Computed values

Crystal & Symmetry & System & Method & Remark & Result & experiment \\
\hline
AlBO3 & C2/c & - & HSE06 & - & calculated band gap E_g 7.88 eV & - \\
Pr2Cd6O8(O2) & C2/m & - & r2SCAN & 4f levels left out & calculated band gap E_g 0.57 eV & - \\
FeHfZrS5 & C2/m & - & r2SCAN+rVV10 & - & ΔH_f -1.42 eV per atom & - \\
OsSbO4 & P21/m & - & HSE06 & - & calculated band gap E_g 1.85 eV & - \\
Pb2TiReO6 & C2/m & (31-2) surface & r2SCAN & - & γ_surf 0.93 J m-2 & - \\
NdS2 & Pnma & - & r2SCAN & - & density 5.21 g/cc; signed distance to the hull of all other phases (positive above) 0 meV atom⁻¹ & NdS2 (tetragonal): density 5.34 g/cm³ \\
BaScF & I4/mmm & - & r2SCAN & - & density 3.66 g/cc; signed distance to the hull of all other phases (positive above) 77 meV atom⁻¹; cohesive energy per atom 4.33 eV per atom; Fermi-level density of states 0.46 per eV per atom & - \\
Ni3TeO6 & R3 & - & r2SCAN+U & - & maximum local moment m_max 1.70 μB; volume magnetization μ_0M 0.00 T; E(lowest non-FM order) − E(FM) -11 meV per magnetic atom & ordered moment 2.03 μB (for Ni, neutron powder diffraction) \\